DFT-PBEsol predicts that Al4V5 (No. 139) (biaxial ε∥ = +0.5%, (110) plane) has a theoretical Eg of 0.00 eV. DFT-HSE06 predicts that Mn2KH7 (No. 65) has a theoretical Eg of 0.00 eV. DFT-HSE06 gives Ag2CaGeS3Se (No. 4) (with the lattice vectors of SrAg2GeS3Se) a theoretical Eg of 1.46 eV. DFT-HSE06 predicts that Ta2ScYO8 (No. 82) (with the lattice vectors of YLuTa2O8) has a theoretical Eg of 5.52 eV. GW (G₀W₀@r2SCAN) predicts that ordered K0.5Rb0.5LaO2 (No. 187) has a theoretical Eg of 5.11 eV. In the lab, Bi2GeO5 (orthorhombic, Cmc21) shows an optical gap of 3.35 eV (powder, nanostructure, from absorption edge near 370 nm, nanosheet microflowers, UV-vis diffuse reflectance). DFT-HSE06 gives Bi2GeO5 (No. 36) (under uniaxial strain of -3.6% in the [010] direction, other dimensions fixed) a theoretical Eg of 3.80 eV. In experiments on WO3 (hexagonal, P6/mmm), the optical gap is 3.17 eV (nanostructure, hydrothermal nanosheet film grown with 20% ethanol, UV-Vis Tauc plot). DD-RSH-CAM gives hexagonal WO3 (No. 191) ((11-20)-plane biaxial strain: +2%, cell clamped out of plane) a theoretical Eg of 1.80 eV. DFT-HSE06 gives InB3N4 (No. 8) a theoretical Eg of 1.49 eV. DFT-HSE06 predicts that VInO4 (No. 63) ((001)-plane biaxial strain: +3%, cell clamped out of plane) has a theoretical Eg of 4.57 eV. DFT-PBEsol predicts that NiPtFeMn (No. 47) ((001)-plane biaxial strain: +1.5%, cell clamped out of plane) has a theoretical Eg of 0.00 eV. Experiment gives GeO2 (rutile, P42/mnm) a band gap of 4.68 eV. DFT-PBEsol gives beta-cristobalite-type GeO2 (No. 122) a theoretical Eg of 3.76 eV. DFT-HSE06 gives AlMg2NaSeS3 (No. 8) ((010)-plane biaxial strain: +2%, cell clamped out of plane) a theoretical Eg of 3.90 eV. In the lab, unstrained Ta2Se (P4/nmm) shows a band gap of 0 eV (a metal, no gap). BEEF-vdW gives Ta2Se (P4/nmm) (-2% biaxial strain in the (001) plane) a theoretical Eg of 0.00 eV. DD-r2SCANH predicts that C3H6S (P21/c) has a theoretical Eg of 4.55 eV. In the lab, MnB (Pnma) shows a band gap of 0 eV (a metal, no gap). optPBE-vdW gives MnB (No. 141) a theoretical Eg of 0.00 eV. DFT-r2SCAN gives PdFeLa2Ge4 (No. 38) (antiferromagnetic order between adjacent (100) planes) a theoretical Eg of 0.00 eV.